First-principles data

[PBEsol] Nb5Fe (space group P4/mmm): density of states within about 0.2 eV of the Fermi level = 0.910 states/eV per atom, spin polarisation near the Fermi level = 5.99 %, largest spin moment on one atom = 1.073 μB
[PBEsol+DMFT] Lu2NiIrAl4 (space group Amm2): largest lasting moment of a d shell in the paramagnet = 0.039 μB, largest instantaneous moment of a d shell = 0.980 μB, mass enhancement of the quasiparticles = 1.025
[PET-OMat-S (machine-learned potential)] tetragonal FeRhCu₂ (space group No. 123) (remark: without LO-TO splitting): highest zone-center phonon = 247 cm-1
[PBEsol] Na2InBiCl6 (space group R3): formation energy = -1.3 eV/atom
[r2SCAN] tetragonal ordered Hf₂.₅Ti₀.₅Rh₂ (space group No. 123): formation energy = -0.7 eV/atom
[r2SCAN] tetragonal Mn₃AuN (space group No. 115), +3% biaxial strain in the (110) plane: density of states within about 0.4 eV of the Fermi level = 0.410 states/eV per atom, largest spin moment on one atom = 3.869 μB, mean in-plane stress, positive in tension = 6.628 GPa
[r2SCAN] hexagonal titanium diboride, +1.2% uniaxial strain along [11-20]: volume = 9 Å³/atom [measured: unstrained TiB2 (P6/mmm): volume 8.55 Å³/atom (diffraction)]
[WC] Zn4SSe2Te (space group Pmm2): bulk modulus = 62 GPa
[HSE06] tetragonal MnNi₄ (space group No. 87): density of states within about 0.2 eV of the Fermi level = 0.324 states/eV per atom, spin polarisation near the Fermi level = -33.56 %, largest spin moment on one atom = 3.897 μB [measured: Ni0.8Mn0.2 (alloy): ordered moment 0.98 μB (for Mn, 96 K, in 20 kOe field, neutron diffuse scattering)]
[HSE12s] monoclinic PtTaNbTe₆ (space group No. 8), -3% biaxial strain in the (001) plane: density of states within about 0.2 eV of the Fermi level = 0.176 states/eV per atom
[PBEsol] In5AlAs2P4 (space group P1), +1% biaxial strain in the (010) plane: hole mass (harmonic mean over directions) = 0.138 m_e, energy relative to the unstrained cell = 1.473 meV/atom, mean in-plane stress, positive in tension = 1.070 GPa
[PET-MAD-S 1.6 (machine-learned potential)] hexagonal NaSrSb (space group No. 194): formation energy = -1.0 eV/atom
[SevenNet-l3i5 (machine-learned potential)] Y2InC (space group P63/mmc) (remark: without LO-TO splitting): highest zone-center phonon = 383 cm-1
[HSE06] rhombohedral FeBi₂PbO₆ (space group No. 146), R3 order with 29% unlike pairs: magnetic moment = 0.4 μB/atom
[r2SCAN0] trigonal Hf₂SnSSe₅ (space group No. 156), +2% biaxial strain in the (0001) plane, other dimensions held: calculated smallest direct gap = 2.795 eV
[r2SCAN+SOC] cubic ScNi₂Cd (space group No. 225): density of states within about 0.2 eV of the Fermi level = 0.706 states/eV per atom
[vdW-DF3-opt2] Pb6STe5 (space group C2/m), +2% biaxial strain in the (010) plane: hole mass (harmonic mean over directions) = 0.155 m_e
[HSE06] Cr3Si-type trimolybdenum silicide, +3% biaxial strain in the (001) plane: calculated band gap = 0.0 eV [measured: unstrained Mo3Si (Pm-3n): band gap 0 eV (a metal, no gap)]
[M06-2X] monoclinic C₄H₃OsO₄P (space group No. 9): calculated band gap = 6.9 eV
[r2SCAN] orthorhombic UFeSe₃ (space group No. 63) (remark: doubtful: it relaxed to a cell whose proportions differ from the given one's by over 8%): formation energy = -1.1 eV/atom
[EAM (force field)] rhombohedral Ta₆Pt₇ (space group No. 166): lowest optical phonon at the zone centre (negative if imaginary) = 39.84 cm⁻¹
[LDA] trigonal CoAu₃Sn₄ (space group No. 164): volume = 20 Å³/atom
[PBEsol] rhombohedral BaGeF (space group No. 166): formation energy = -2.2 eV/atom
[PBEsol] AlGaN2 (space group R-3m): volume = 9 Å³/atom
[BEEF-vdW] orthorhombic WNbPt₂ (space group No. 65): lowest optical phonon at the zone centre (negative if imaginary) = 74.74 cm⁻¹
[HSE06] tetragonal Sc₂MnCdC (space group No. 123): density of states within about 0.4 eV of the Fermi level = 0.320 states/eV per atom, largest spin moment on one atom = 3.509 μB
[LDA] hexagonal Zr₆RuIn₂ (space group No. 189): density of states within about 0.2 eV of the Fermi level = 1.086 states/eV per atom
[r2SCAN-L] tetragonal W₂B (ditungsten boride) (space group No. 140): density of states within about 0.2 eV of the Fermi level = 0.565 states/eV per atom
[PBEsol+DMFT] cubic Mn₂CoSi (space group No. 216), on the lattice of Mn2CoZn: largest lasting moment of a d shell in the paramagnet = 3.225 μB, largest instantaneous moment of a d shell = 3.453 μB
[HSE06] NbMoTe4 (space group P-3m1) (remark: doubtful: it includes the strain energy of another functional's geometry): formation energy = -0.4 eV/atom
[r2SCAN] infinite-layer GdNiO₂: volume = 12 Å³/atom
[mBEEF] trigonal Ca₃Ga₃Si₂SbO₁₄ (space group No. 150), +3% biaxial strain in the (0001) plane, other dimensions held: calculated band gap = 4.0 eV